Q: What does PET-MAD-S 1.6 (machine-learned potential) give for TaMo₂ in #164?
A: The cell volume per atom is 16.4 A^3/atom.

Q: What does PET-MAD-S 1.6 (machine-learned potential) give for AlBNP in #156 (+0.8% (0001) biaxial strain)?
A: The cell volume per atom is 11.6 A^3/atom.

Task: estimate the DFT (PBEsol) result for ScGaN2 in P3m1 (+2% biaxial strain in the (0001) plane, other dimensions held).
Answer: conduction-band effective mass 0.20 m₀

Task: estimate the DFT (PBEsol) result for half-Heusler TiRhSb.
Answer: formation energy from the elements -0.85 eV per atom

Q: What does AM05 give for zinc-blende ZnSe in F-43m (+0.75% biaxial strain in the (001) plane)?
A: The conduction-band effective mass is 0.10 m₀.
In experiments on unstrained ZnSe (F-43m), the electron mass is 0.14 m_e (298 K).

Task: estimate the PET-OMAD-S (machine-learned potential) result for defect chalcopyrite cadmium gallium telluride in #82.
Answer: formation energy from the elements -0.32 eV per atom

Q: What does DFT (PBEsol) give for zinc-blende AlAs in F-43m (at 1.5 GPa)?
A: The cell volume per atom is 22.5 A^3/atom.
Experimentally, AlAs (F-43m) at ambient pressure has a volume of 22.67 Å³/atom (diffraction).

Task: estimate the DFT-LDA result for ordered Mg₀.₅Hg₀.₅S in #115.
Answer: K0 64 GPa